First-principles data

Formula  Space group  System  Functional  Result  lab value
cubic GaAs  -  -  GW (G0W0@PBE)  calculated smallest direct gap 0.939 eV  band gap = 1.42 eV (zincblende, 300 K, spectroscopic ellipsometry)
Al<sub>5</sub>InP<sub>2</sub>As<sub>4</sub>  Pmm2, No. 25  -  DFT (PBEsol)  lattice constant a 4.011 Å; lattice constant b 4.019 Å; lattice constant c 17.03 Å; density 3.698 g/cm³; mean distance to the nearest neighbour 2.438 Å; shortest distance from In to its first shell of neighbours 2.529 Å  -
HfTi<sub>3</sub>CP<sub>3</sub>  R3m, No. 160  -  PET-MAD-S 1.6 (machine-learned potential)  elastic constant C44 135.4 GPa  -
ordered W<sub>0.25</sub>Mo<sub>0.75</sub>S<sub>1.5</sub>Se<sub>0.5</sub>  Pm, No. 6  +1% [010] uniaxial strain, lateral dimensions fixed  GLLB-SC  hole mass (harmonic mean over directions) 0.786 m_e  -
Sc3InN4  Pmmm  +3% shear strain between [100] and [010]  PBEsol0  calculated band gap 2.39 eV  -
CdCl<sub>2</sub>  P4<sub>2</sub>/mnm, No. 136  -  r2SCAN meta-GGA  volume 25.5 Å³/atom  CdCl2 (R-3m): volume = 24.94 Å³/atom (diffraction)
WTa<sub>3</sub>C<sub>4</sub>  R-3m, No. 166  -  DFT (PBEsol)  density of states within about 0.2 eV of the Fermi level 0.339 states/eV per atom  -
Ni<sub>5</sub>PtFe<sub>4</sub>  P2/m, No. 10  (100) in-plane biaxial strain of -1.5%  SevenNet-0 (machine-learned potential)  volume 11.6 Å³/atom  -